| Crystal | Symmetry | System | Theory | Remark | Result | measured |
|---|---|---|---|---|---|---|
| AgCo7Ta4 | No. 166 | - | r2SCAN | - | lattice constant a 4.765 Å; lattice constant c 24.63 Å; density 12.80 g/cm³; mean distance to the nearest neighbour 2.522 Å; shortest distance from Co to its first shell of neighbours 2.361 Å; longest distance from Co to its first shell of neighbours 2.539 Å | - |
| V3Ta3Ti2 | No. 71 | at p = 20 GPa | PBEsol | - | volume 14.2 Å³/atom | - |
| MoHgO4 | No. 88 | - | r2SCAN+rVV10 | - | lowest optical phonon at the zone centre (negative if imaginary) 75.98 cm⁻¹ | - |
| SnSrCs2GeS4 | No. 8 | - | PBEsol | - | volume 29.6 Å³/atom | - |
| ZnPt5Fe2 | No. 139 | - | MACE-MPA-0 (machine-learned potential) | - | lowest optical phonon at the zone centre (negative if imaginary) 71.38 cm⁻¹ | - |
| Fe2CuSe4 | No. 12 | - | PBEsol | without LO-TO splitting | highest zone-center phonon frequency 271 cm-1 | - |
| Ti4Si2CN | No. 164 | - | MACE-MPA-0 (machine-learned potential) | - | volume 12.7 Å³/atom | - |
| In4Te3 | Pnnm | -4.5% biaxial strain in the (100) plane | r2SCAN | - | volume 31.2 Å³/atom | unstrained In4Te3 (Pnnm): volume = 31.62 Å³/atom (diffraction) |
| Al2Ag5 | No. 139 | at p = 2.5 GPa | HSE03 | - | density of states within about 0.2 eV of the Fermi level 0.212 states/eV per atom | - |
| AlIrNbLi | No. 111 | - | r2SCAN | - | formation energy -0.61 eV/atom | - |
| VSn2Se6 | P-31m | - | LDA | not the ground state; doubtful | volume 22.6 Å³/atom | - |
| NiCu3Ti2 | No. 65 | - | r2SCAN | - | lowest optical phonon at the zone centre (negative if imaginary) 77.78 cm⁻¹ | - |
| CrSrO4 | No. 62 | - | SG4 | - | onset of strong absorption (10 per μm) 2.758 eV; reflectance at 589 nm 19.38 %; refractive index at 589 nm 2.573; extinction coefficient at 589 nm 0.000; refractive index at 193 nm 2.002; extinction coefficient at 193 nm 1.579 | CrSrO4 (P21/c): refractive index = 2.01 |
| Be2HgZnTeSe3 | Cm | - | PBEsol | - | calculated band gap 0.57 eV | - |
| NbS2 | R-3m | -1.2% biaxial strain in the (0001) plane | r2SCAN+D3(BJ) | - | strain normal to the (0001) plane 0.479 % | - |
| Zr2RuSi2 | Immm | - | PBEsol | - | calculated band gap 0.00 eV | - |
| rock-salt RbF | No. 225 | ε_[110] = +1%, uniaxial | PBEsol | - | static dielectric constant 7.1 | unstrained RbF (Fm-3m): static permittivity = 6.5 (table mostly at 300 K) |
| In6N4PAs | No. 156 | -1% biaxial strain parallel to (0001) | r2SCAN | - | volume 18.7 Å³/atom | - |
| VCo2Si2 | No. 139 | in the Co2ZrSi2 lattice | LDA | - | net magnetic moment 0.01 μB/atom | - |
| Na2IrF6 | P-31m | at 15 GPa | r2SCAN+rVV10 | doubtful: the run may have ended in a false, metastable or unconverged electronic or spin state | volume 10.7 Å³/atom | - |
| YSc2Pd3 | P4/mmm | at 2.5 GPa | PBEsol | - | volume 18.1 Å³/atom | - |
| Ga2Ru3B2 | No. 65 | ε_[001] = +2.4%, uniaxial | HSE06 | - | density of states within about 0.2 eV of the Fermi level 0.288 states/eV per atom; energy relative to the unstrained cell 6.707 meV/atom; uniaxial stress, positive in tension 7.977 GPa | - |
| AlCo4Mn3 | No. 65 | Cmmm atomic arrangement with 33% mixed pairs | PBEsol | - | volume 11.1 Å³/atom | - |
| V2SiN2S2 | No. 187 | - | r2SCAN | - | volume 11.5 Å³/atom | - |